First-principles data

## ScSbNi2O6 (R3), -1% biaxial strain in the (11-20) plane
DFT (PBEsol) results
remark: not the ground state; without LO-TO splitting
highest Γ-point phonon frequency: 673 cm-1
experimental value: unstrained ScSbNi2O6 (R3): highest zone-centre phonon = 723 cm⁻¹ (polycrystal, unpolarised Raman)

## Ca<sub>2</sub>N<sub>2</sub>Ru (No. 139)
HSE06 hybrid DFT results
density of states N(E) averaged over approximately E<sub>F</sub> ± 0.2 eV: 0.131 states/eV per atom

## chalcopyrite AgGaSe2 (I-42d), +0.8% uniaxial strain along [110]
optB86b-vdW results
strain energy per atom: 0.228 meV per atom
tension-positive uniaxial stress: 0.385 GPa

## PdRh<sub>2</sub>Zn<sub>3</sub> (No. 123), -0.5% biaxial strain in the (100) plane
HSE06 hybrid DFT results
theoretical E<sub>g</sub>: 0.0 eV

## FeInRh<sub>2</sub> (No. 225)
BLYP results
remark: doubtful: it includes the strain energy of another functional's geometry
formation energy: -0.1 eV atom⁻¹

## Mn2CoGe (F-43m)
HSE06 hybrid DFT results
theoretical E<sub>g</sub>: 0.0 eV

## AlGaSSe (No. 156), -2% biaxial strain in the (0001) plane
r2SCAN+rVV10 results
atomic volume: 23 Å3/atom

## CoPdPt<sub>2</sub> (No. 123)
HSE06 hybrid DFT results
bulk elastic modulus: 203 GPa

## Hf<sub>2</sub>TaW<sub>3</sub> (No. 123), on the lattice of TaNb2W3
r2SCAN meta-GGA results
theoretical E<sub>g</sub>: 0.0 eV

## AgAu<sub>4</sub>Sn<sub>3</sub> (No. 25), +1% uniaxial strain along [001]
HSE06 hybrid DFT results
density of states N(E) averaged over approximately E<sub>F</sub> ± 0.2 eV: 0.336 states/eV per atom
strain energy per atom: 0.413 meV per atom
tension-positive uniaxial stress: 0.530 GPa

## KHS (R3m)
HSE06 hybrid DFT results
mass density: 1.680 g/cc
mean distance to the closest neighbouring atom: 1.861 Å
a-axis lattice constant: 4.985 Å
lattice parameter c: 9.940 Å
average distance from the K site to its 3 nearest neighbors: 2.901 Å
experimental value: KHS (hexagonal, R-3m): density = 1.69 g/cm³ (298 K)

## In5Ga3Sb8 (I-4m2)
r2SCAN meta-GGA results
average lattice thermal conductivity at 300 K: 11.42 W/(m·K)
in-plane (⊥ c) lattice thermal conductivity at 300 K: 11.26 W/(m·K)
c-axis κ<sub>lat</sub> at 300 K: 11.74 W/(m·K)
average κ<sub>L</sub> at 300 K (isotopically pure): 11.49 W/(m·K)